Computed values

Calculations on the AsIn₃Sb₂(112̄0) surface (No. 164) (8.2 Å film) with SevenNet-0 (machine-learned potential) yield a γ_surf of 0.2 J/m².

With LDA, we obtain for Co₂NiRuSi₈ (No. 25) a DOS within ~0.4 eV of E_F of 0.376 states/eV per atom.

With PBE+D3(BJ), we obtain for a two-dimensional (2D) nanosheet of GaInS₂ (No. 156) (3 layers) a cleavage energy of 0.3 J/m².

With revPBE, we obtain for PtCo2NiAl4 (P4/mmm) (remark: doubtful: it includes the strain energy of another functional's geometry) a mixing enthalpy with respect to P4/mmm PtNi₃Al₄ and P4/mmm PtCo₃Al₄ of 4.604 meV per atom.

Calculations on the (11-20) surface of Hg3S2Te (P3m1) (8.5 Å film) with LDA yield an E_vac − E_CBM of 4.8 eV.

Calculations on the (110) surface of Heusler MnCo2Si (Fm-3m) (3.9 Å film) with GGA-PBE yield an electron work function of 4.4 eV.

Calculations on Al at a substitutional site (site 2 of 2) in R8 Si (No. 148) (1 in 32) with r²SCAN yield a calculated energy gap between occupied and unoccupied states of 0.000 eV.

Calculations on a neutral interstitial H atom in B20 CrSi (32-atom cell, Si-rich) with GGA-PBEsol yield an E_form of 0.0 eV.

With GGA-PBEsol, we obtain for a substitutional O impurity at the N site (next to 2 Ga and 2 In) in AsGaIn₂N₂ (No. 5) (1 in 10) a length of lattice vector a of 5.266 angstrom, a unit-cell parameter b of 15.44 angstrom, a c-axis lattice parameter of 3.724 angstrom, an average of the 4 shortest interatomic distances from the doping site of 2.349 angstrom and a relative change in mean atomic volume of 1.958 %.

With PET-OMAD-S (machine-learned potential), we obtain for the Co₂Si₂Zr(100) surface (No. 139) (7.4 Å film) a γ_surf of 2.7 J/m².

With PET-OMAD-S (machine-learned potential), we obtain for the As₂BiGa₂In(112̄0) surface (No. 156) (6.4 Å film) a γ_surf of 0.4 J/m².

When In (I4/mmm) is measured, the plasma energy is 10.9 eV (unrestricted Drude plus two-Lorentz fit). With GGA-PBEsol, we obtain for body-centered tetragonal In a DOS within ~0.4 eV of E_F of 0.428 states/eV per atom, a ħω_p (directional average) of 10.77 eV, an in-plane Drude plasma frequency of 10.91 eV, an ω_p ∥ c of 10.49 eV, a direction-averaged ρλ of 6.769 10⁻¹⁶ Ω m² and a basal-plane ρλ of 6.580 10⁻¹⁶ Ω m².

With r²SCAN, we obtain for GePd₂Si (No. 4) a DOS within ~0.2 eV of E_F of 0.283 states/eV per atom.

With HSE06, we obtain for a two-dimensional (2D) nanosheet of S₄SnZr (No. 10) (2 layers) an E_vac − E_CBM of 6.2 eV.

With EAM (force field), we obtain for AlTi (No. 38) (remark: doubtful: it relaxed to a cell whose proportions differ from the given one's by over 8%) an enthalpy of mixing ΔH_mix with respect to pure P63/mmc titanium and P63/mmc aluminum of -355.1 meV per atom.

Calculations on a (100) film of CoFe (about 8 Å thick, with Mn for the outermost Fe) with LDA yield a net spin moment of 2.4 μB/atom.

Calculations on HfTe2 (P-3m1) with GGA-PBE yield a calculated band gap E_g of 0.0 eV.

With rVV10, we obtain for a neutral missing Se atom (site 2 of 4) in CrP₂Se₈V (No. 1) (36-atom cell) (remark: doubtful: it relaxed to a cell whose proportions differ from the given one's by over 8%) a DOS within ~0.4 eV of E_F of 0.366 states/eV per atom, a spin polarization near the Fermi level of 60.87 %, a net μ_spin per cell of 14.5 μ_B and a maximum local spin moment of 2.806 μ_B.

With r²SCAN, we obtain for Ag₂O₂₄P₆TeTi₃ (No. 146) an E_form of -2.4 eV atom⁻¹.

With LDA, we obtain for a (110) film of MgO (about 14 Å thick) an E_vac − E_CBM of 2.6 eV.

Calculations on the O₂Ti₃(101̄1) surface (No. 167) (8.4 Å film) with r²SCAN yield a calculated band gap E_g of 0.0 eV.

Calculations on the orthorhombic InS(001) surface (7.9 Å film) with PBE+D4 (remark: doubtful: it includes the strain energy of another functional's geometry) yield a γ_surf of 0.6 J/m².

Calculations on CoRu (P4/mmm) with LDA (remark: doubtful) yield a maximum local spin moment of 0.001 μ_B.

Measurements on SiTeZr (P4/nmm) find a volume of 21.66 Å³/atom (295 K, diffraction). Calculations on SiTeZr (No. 129) with LDA yield a V/N of 20 Å3/atom.